Task: estimate the rVV10 result for rock-salt EuS.
Answer: B_0 58 GPa
Experimentally, it has a bulk modulus of 61.5 GPa (NaCl-type (B1), X-ray diffraction under pressure).

Task: estimate the r²SCAN result for chalcopyrite ZnGeP2 [I-42d].
Answer: B_0 84 GPa
Experiment gives it a bulk modulus of 79 GPa (energy-dispersive x-ray diffraction in a diamond anvil cell).

Task: estimate the GGA-PBE result for CsCl-type TlBr.
Answer: B_0 20 GPa
In experiments on it, the bulk modulus is 22.5 GPa (single crystal, 293 K, from single-crystal elastic constants).

Q: What does revTPSS, Reuss's bound, as under hydrostatic pressure give for Ba2YCu3O7 [Pmmm]?
A: The B_0 is 122 GPa.
As measured, it has a bulk modulus of 106 GPa (powder, 0 K, ultrasonic pulse-echo).

Task: estimate the AM05 result for Cs2AgBiBr6 double perovskite.
Answer: B_0 22 GPa
As measured, Cs2AgBiBr6 (Fm-3m) has a bulk modulus of 27.3 GPa.

Q: What does r2SCAN+D4 give for rock-salt ZrC [Fm-3m]?
A: The B_0 is 233 GPa.
As measured, it has a bulk modulus of 214.2 GPa (NaCl type (B1), 298 K, porous sample, density 6.118 g/cm3).

Task: estimate the rVV10 result for Ni3Sn4 [C2/m].
Answer: B_0 93 GPa

Task: estimate the r2SCAN+D3 result for hP12-WB2 [P6_3/mmc].
Answer: B_0 344 GPa
As measured, it has a bulk modulus of 349 GPa (powder, ultrasonic).

Q: What does DFT-LDA give for Ti4Ni2O [Fd-3m]?
A: The B_0 is 206 GPa.

Task: estimate the BLYP result for zinc-blende HgSe.
Answer: B_0 34 GPa
In experiments on HgSe (F-43m), the bulk modulus is 51.66 GPa (ultrasonic elastic constants).

Q: What does PBE0 give for Be [P63/mmc]?
A: The B_0 is 125 GPa.
In experiments on Be (P63/mmc), the bulk modulus is 110 GPa (hcp).

Q: What does DFT-LDA give for inverse spinel NiFe2O4 [Imma]?
A: The B_0 is 233 GPa.
In the lab, NiFe2O4 (spinel, Fd-3m) shows a bulk modulus of 182.3 GPa.

Task: estimate the GGA-PBEsol result for hexagonal GaS.
Answer: B_0 22 GPa
When it is measured, the bulk modulus is 37 GPa.

Task: estimate the r2SCAN+D3 result for CsCl-type RuAl.
Answer: B_0 230 GPa
Experimentally, it has a bulk modulus of 208 GPa (polycrystal, experimental column of Table 8).

Q: What does rVV10 give for Cr2AlC MAX phase?
A: The B_0 is 175 GPa.
In experiments on it, the bulk modulus is 138 GPa (polycrystal, ultrasonic speeds of sound).

Task: estimate the HSEsol result for Ti3AlC2 [P6_3/mmc].
Answer: B_0 184 GPa
In the lab, Ti3AlC2 (P63/mmc) shows a bulk modulus of 165 GPa (295 K).